Formula  Symmetry  Case  expt.  Method  Volume [Å³ per atom]
GeTiO$_4$  P2$_1$  -  -  GGA-PBE  21.5
V$_2$W$_2$Ge$_3$Si$_5$  Pm  -  -  SCAN  13.5
AlHf$_6$SiC$_4$  P$\bar{6}$m2  -  -  GGA-PBEsol  14.6
Ti4Al2CN  P-3m1  -  -  GGA-PBEsol  13.3
In$_2$Ir  Fddd  -  -  SevenNet-0 (machine-learned potential)  20.6
NbBiC$_2$  P6$_3$mc  -  -  PBE+D3(BJ)  18.3
NiK$_2$As$_2$  Cmcm  under biaxial strain of +2.4% in the (100) plane  unstrained NiK2As2 (Cmcm): volume = 26.32 Å³/atom (diffraction)  PET-OMat-S+D3(BJ) (machine-learned potential)  25.9
AlSc$_4$N$_5$  C2/m  under biaxial strain of +3% in the (010) plane  -  GGA-PBE  11.5
CuSr$_2$O$_2$Br  R$\bar{3}$m  -  volume = 22.21 Å³/atom (diffraction)  GGA-PBEsol  21.8
Cd2Zn3S4Se  R3m  -  -  rev-vdW-DF2  23.0
GeGa$_4$Te$_7$  P$\bar{3}$m1  -  -  rev-vdW-DF2  26.7
hawleyite (CdS)  -  under biaxial strain of -1.5% in the (110) plane  unstrained CdS (F-43m): volume = 24.81 Å³/atom (diffraction)  Stillinger-Weber (force field)  24.3
GaFe$_2$O$_4$  Imma  -  -  MACE-MPA-0 (machine-learned potential)  11.3
ReMo$_3$S$_4$Se$_4$  P3m1  external pressure of 4 GPa  -  PBE+D3(BJ)  17.2
CdSbSnI  Pmmn  -  -  DFT-LDA  29.1
Au$_2$Zr  I4/mmm  -  -  PET-OMat-S (machine-learned potential)  19.0
AgCs$_2$SbI$_6$  P4/mmm  -  -  SevenNet-l3i5 (machine-learned potential)  45.1
TaLaMg$_2$N$_4$  I$\bar{4}$m2  -  -  GGA-PBEsol  12.7
Ga$_2$Ca  P6$_3$/mmc  external pressure of 1 GPa  -  PET-MAD-S 1.6 (machine-learned potential)  20.8
Sc4InN5  C2/m  -  -  PET-OMAD-S (machine-learned potential)  11.4
B1 BaSe  -  under biaxial strain of +0.75% in the (001) plane  unstrained BaSe (Fm-3m): volume = 35.94 Å³/atom (diffraction)  GGA-PBEsol  36.1
Zn$_2$CdMgSe$_4$  Pm  -  -  PBE+SOC  26.4
InCu$_2$N  Cmcm  -  -  GGA-PBE  17.7
Co$_2$GeSi  P2$_1$/m  -  -  PET-OMat-S (machine-learned potential)  12.5